compound  space group  system  functional  remark  result  observed
CrMnPt6  P4/mmm  -  DFT-PBEsol  -  volume 14.4 Å³ per atom  -
CaCuO2  Cmmm  -  DFT-r2SCAN  -  volume 11.7 Å³ per atom  -
CaMgCoGa2  P4/mmm  -  DFT-r2SCAN  -  magnetic moment 0.23 μB per atom  -
C6H8N2O2  P21/c  -  RS-DDH  -  theoretical band gap 4.44 eV  -
Mg4SSe2Te  Aem2  -  WC  -  theoretical band gap 1.73 eV  -
CN2OSe2  P212121  P = 4 GPa  HSE06+D3(BJ)  -  theoretical smallest direct gap 1.616 eV  -
ordered Cd0.5Zn0.5O  I41/amd  -  DFT-r2SCAN  -  volume 11.6 Å³ per atom  -
RbCrSnSe4  P1  -  DFT-PBEsol  -  magnetic moment 0.41 μB per atom  -
Ti4RuAu  P4/mmm  -  LAK  doubtful: it includes the strain energy of another functional's geometry  formation energy -0.43 eV per atom  -
Ag2CdSiSe4  Pmn21  -  DFT-r2SCAN  -  electron effective mass 0.13 electron masses  -
β-AgGaO2  -  (100) in-plane biaxial strain of -1%  DFT-PBEsol  -  volume 13.4 Å³ per atom  unstrained AgGaO2 (Pna21): volume 13.59 Å³/atom (293 K, diffraction)
YRhC  P42/mmc  in the unit cell of YCoC  PET-OMat-S (machine-learned potential)  -  shear modulus (Hill average) 54.77 GPa; Young's modulus (Hill average) 150.9 GPa; elastic constant C11 571.0 GPa; elastic constant C12 127.1 GPa; elastic constant C13 131.3 GPa; elastic constant C33 186.6 GPa  -
GeSn8C  R3m  P = 0.5 GPa  BEEF-vdW  -  density of states within about 0.2 eV of the Fermi level 0.220 states/eV per atom  -
Mg4Pt3Al  P4/mmm  -  PET-OMat-S (machine-learned potential)  -  formation energy -0.68 eV per atom  -
SrCrF6  R-3m  -  mBEEF  -  magnetic moment 0.25 μB per atom  -
C10H24Cu2N4O8  P-1  P = 2 GPa  DFT (LDA)  not the ground state; doubtful  hole mass (harmonic mean over directions) 2.166 m_e  -
HfZrSiP  P-6m2  -  TM  -  volume 18.6 Å³ per atom  -
Nb8Fe  Fmmm  at 2 GPa  DFT (LDA)  -  theoretical band gap 0.00 eV  -
TiFe2In  P4/mmm  -  PBEsol+DMFT  -  largest lasting moment of a d shell in the paramagnet 0.667 μB; largest instantaneous moment of a d shell 1.836 μB; mass enhancement of the quasiparticles 1.939  -
Ba2CoOsO6  Fm-3m  -  SevenNet-0 (machine-learned potential)  without LO-TO splitting  highest zone-center phonon 604 cm⁻¹  -
HfZr3Mo2Si4  Amm2  (001) in-plane biaxial strain of -2%  HSE12  -  theoretical band gap 0.00 eV  -
YLu2NbO7  Cmcm  on the lattice of LaLu2NbO7  DFT-r2SCAN  doubtful  electron effective mass 1.56 electron masses  -
beta-As2Te3  R-3m  (0001) in-plane biaxial strain of +1.5%  HSE06+D3  -  strain normal to the (0001) plane -1.884 %  -
NaSc2BiO6  R3  -  HLE17  -  electron effective mass 1.07 electron masses  -